NbTaLi2O6 (C2/m, #12) by PBE → mass density 5.077 g cm⁻³, average nearest-neighbor distance ⟨d_NN⟩ 1.982 Å, a-axis lattice constant 5.099 Å, b-axis length 9.726 Å, cell length c 10.29 Å, lattice parameter β (conventional cell) 100.4 deg
HfTiNbN3 (P-3m1) by r2SCAN → mean atomic volume 10.6 Å³/atom
Ti2Ag (I4/mmm), +2% biaxial strain in the (001) plane, other dimensions held by r2SCAN → average DOS within approximately ±0.2 eV of the Fermi level 0.546 states/eV per atom, Fermi-surface average of v_F 3.878 10⁵ m/s, E_strain 9.795 meV per atom, half-trace of the in-plane stress tensor (compression negative) 4.599 GPa
TiGeO4 (F-43m, #216) by MACE-MPA-0 (machine-learned potential) (remark: without LO-TO splitting) → highest optical phonon frequency at Γ 934 1/cm
hcp Ti by PBE → Debye temperature Θ_D from the average sound velocity 403.7 K [experimental value: Debye temperature 426 K (α, hcp)]
Cd2CrPO6 (Cmcm) by r2SCAN → maximum local spin moment 2.920 μ_B
Au3Sb (P-6m2, #187) by PBEsol → average DOS within approximately ±0.2 eV of the Fermi level 0.359 states/eV per atom, relative energy E_rel (reference: Pmm2 structure) 73.78 meV per atom
ordered InP0.75As0.25 (Cm, #8), biaxially strained by -0.5% in the (010) plane by PET-OMAD-S (machine-learned potential) → mean atomic volume 25.9 Å³/atom
Ti2V2Si3Pd (Pm, #6), [001] axis strained uniaxially by +2% by PBEsol → average DOS within approximately ±0.2 eV of the Fermi level 0.733 states/eV per atom
TiNbC2 (R-3m) by PBE → average DOS within approximately ±0.2 eV of the Fermi level 0.312 states/eV per atom, Fermi-surface average of v_F 6.183 10⁵ m/s
HgO (P3221, #154), [1-100] axis strained uniaxially by +1.5% by HSE06@PBE → theoretical band gap 2.20 eV [experimental value: unstrained HgO (Pnma): band gap 2.2 eV (at an unstated temperature)]
K5RbCl6 (C2/m, #12) by PBEsol → mean atomic volume 31.2 Å³/atom